DFT results

Task: estimate the HSE06 hybrid DFT result for a (110)-oriented SnSi2Ge3 surface (Cmc21, No. 36) (slab thickness 7.9 Å, H-passivated).
Answer: calculated smallest direct gap 2.190 eV

Task: estimate the HSE12s result for the (110) surface of Cs2ThH2S4 (P-1) (13.1 Å film).
Answer: calculated smallest direct gap 3.559 eV

Q: What does vdW-DF2 give for the (001) surface plane of lisiguangite (CuPtBiS3) (t_film = 12.5 Å)?
A: The calculated smallest direct gap is 0.802 eV.

Q: What does HSE06 hybrid DFT give for a (010)-oriented KGeF2Cl surface (P21/m, No. 11) (t_film = 11.7 Å)?
A: The calculated smallest direct gap is 4.801 eV.

Task: estimate the GGA-PBEsol result for a (11-20)-oriented ordered In0.75Ga0.25As surface (P3m1, No. 156) (t_film = 4.2 Å).
Answer: calculated smallest direct gap 1.733 eV
Experiment gives bulk In0.75Ga0.25As (alloy, F-43m) a band gap of 0.57 eV (13 K, photoluminescence).

Q: What does HSE06 hybrid DFT give for ZrTi2SiO8 (Cmmm, No. 65)?
A: The calculated smallest direct gap is 3.540 eV.

Q: What does HSE06 hybrid DFT give for a (110)-oriented RbAgC2 surface (P4/mmm, No. 123) (t_film = 15.8 Å)?
A: The calculated smallest direct gap is 3.591 eV.

Q: What does mTASK give for a sheet of InSiS3 (C2/m) (1 layer)?
A: The calculated smallest direct gap is 2.631 eV.